Simulation summary

NbCoMo4 [Cmm2]
functional: HSE
remark: doubtful: a missing or small moment may come from starting with too little spin, or none
volume per atom: 14.8 A^3/atom

Hf2TiSSe5 [P3m1]
functional: HSE06+D3(BJ)
volume per atom: 22.0 A^3/atom

marcasite-type ruthenium diarsenide [Pnnm], +1% [001] uniaxial strain
functional: GGA-PBEsol
volume per atom: 16.7 A^3/atom
experiment: unstrained RuAs2 (Pnnm): volume = 16.61 Å³/atom (diffraction)

AuSrSb [P-6m2], -1.6% [11-20] uniaxial strain
functional: r²SCAN
volume per atom: 28.2 A^3/atom
experiment: unstrained AuSrSb (P63/mmc): volume = 27.40 Å³/atom (diffraction)

CdHg2Zn3Te6 [P3m1]
functional: GGA-PBEsol
volume per atom: 31.1 A^3/atom

Al4Ga3P7 [R3m]
functional: r²SCAN
volume per atom: 20.4 A^3/atom

Rb2TeO4 [I4/mmm]
functional: r²SCAN
volume per atom: 16.1 A^3/atom

Al5Ti [Amm2]
functional: PET-OMAD-S (machine-learned potential)
volume per atom: 16.0 A^3/atom

PdNi2V [P4/mmm]
functional: r2SCAN+rVV10
volume per atom: 12.1 A^3/atom

sodium lutetium sulfide [R-3m], -1.5% isotropic strain within the (0001) plane
functional: rev-vdW-DF2
volume per atom: 21.0 A^3/atom
experiment: unstrained NaLuS2 (R-3m): volume = 21.49 Å³/atom (293 K, diffraction)

SnSi7 [P-4m2], -1.2% biaxial strain in the (001) plane
functional: rSCAN
volume per atom: 21.3 A^3/atom

InLaSe3 [Pnma]
functional: mBEEF
volume per atom: 27.1 A^3/atom

AlGaB2Sb4 [Cm]
functional: HSE
volume per atom: 23.0 A^3/atom

lime (calcium oxide), -0.8% [110] uniaxial strain
functional: GGA-PBEsol
volume per atom: 13.6 A^3/atom
experiment: unstrained CaO (Fm-3m): volume = 13.94 Å³/atom (298 K, diffraction)

Ca3SiO [Imma], -2% isotropic strain within the (001) plane
functional: HSE
volume per atom: 20.2 A^3/atom
experiment: unstrained Ca3SiO (Pnma): volume = 20.98 Å³/atom (diffraction)

SnHgPb3S5 [R3m]
functional: GGA-PBEsol
volume per atom: 24.1 A^3/atom